According to r2SCAN0, PbLaZnNbO6 (R3) has a calculated band gap of 5.3 eV.
At the mBEEF level, YAlGeO5 (Pbam) shows a calculated smallest direct gap of 4.801 eV.
At the r2SCAN level, HfV2C2 (C2) shows a density of 8.417 g/cm³, a mean distance to the nearest neighbour of 2.063 Å, a lattice constant a of 5.161 Å, a lattice constant b of 9.364 Å, a lattice constant c of 5.210 Å and a β of the conventional cell of 107.5 °.
According to WC+SOC, CdGa3 (Cmmm) has a density of states within about 0.2 eV of the Fermi level of 0.366 states/eV per atom.
According to PET-OMat-S (machine-learned potential), Sr2Rh2GeSi (P4mm) (-3% biaxial strain in the (001) plane) has a volume of 24 Å³/atom.
According to HISS, hcp Co (P63/mmc) (-1.6% uniaxial strain along [1-100]) has a calculated band gap of 0.0 eV. Measurements on unstrained Co (P63/mmc) find a band gap of 0 eV (a metal, no gap).
According to PBE0, spinel magnesium orthogermanate has a calculated smallest direct gap of 5.881 eV. Measurements on Mg2GeO4 (spinel, Fd-3m) find an optical gap of 5.1 eV (film, spectroscopic ellipsometry).
According to r2SCAN+rVV10, Ge2TeSe (P4/mmm) (-1% uniaxial strain along [110]) has a volume of 24 Å³/atom.
At the LDA level, RhCo6Pt (P-6m2) (remark: without LO-TO splitting) shows a highest zone-center phonon of 286 cm-1.
At the HSE06@PBE level, RbYS2 (R-3m) (+1.2% shear strain between [11-20] and [0001]) shows a calculated smallest direct gap of 4.086 eV.
According to HSE06, IrCu4Ag4 (I4/mmm) has a volume of 15 Å³/atom.
At the r2SCAN-L level, NbPb2S5Se (P3m1) (on the lattice of NbSn2S5Se) shows a density of states within about 0.2 eV of the Fermi level of 0.328 states/eV per atom.
According to PBEsol, Ba2BiSbO6 (Cm) has a volume of 16 Å³/atom. In the lab, Ba2BiSbO6 (R-3) shows a volume of 15.66 Å³/atom (diffraction).
At the PBEsol level, HfPdRuGa (F-43m) (remark: without LO-TO splitting) shows a highest zone-center phonon of 170 cm-1.
At the LDA level, Mn2NiIn3 (P4/mmm) (+3% biaxial strain in the (110) plane) shows a magnetic moment of 0.9 μB/atom.
According to TPSS, Zn7HgSe7Te (P3m1) (+1% uniaxial strain along [0001]) has a calculated smallest direct gap of 0.271 eV.
According to HSE06, Ti2ZrSnS8 (P2/m) (on the lattice of Hf2ZrSnS8) has a calculated band gap of 0.9 eV.
At the DSH level, CsLiZrF6 (P312) (-1.5% biaxial strain in the (0001) plane) shows a calculated band gap of 13.0 eV.
According to PBEsol, Co2Pt (P-3m1) (+2% biaxial strain in the (0001) plane) has a volume of 13 Å³/atom.
According to TASK, RhPdAs (P4/nmm) (+0.8% uniaxial strain along [100]) has a density of states within about 0.2 eV of the Fermi level of 0.138 states/eV per atom.
According to r2SCAN, BaGd2Se3 (C2/m) (-0.8% biaxial strain in the (100) plane) has a density of states within about 0.4 eV of the Fermi level of 0.534 states/eV per atom, a largest spin moment on one atom of 7.126 μB, an energy relative to the unstrained cell of 1.103 meV/atom and a mean in-plane stress, positive in tension of -0.803 GPa.
According to PBEsol, GdFeGe2 (Cmcm) has a lowest optical phonon at the zone centre (negative if imaginary) of -101.8 cm⁻¹.
According to r2SCAN, Fe5Ni4Si3 (Imm2) has a formation energy of -0.3 eV/atom.
At the PET-OMAD-S (machine-learned potential) level, MgPt4Zn3 (I4/mmm) (-2.4% biaxial strain in the (100) plane) shows a volume of 14 Å³/atom.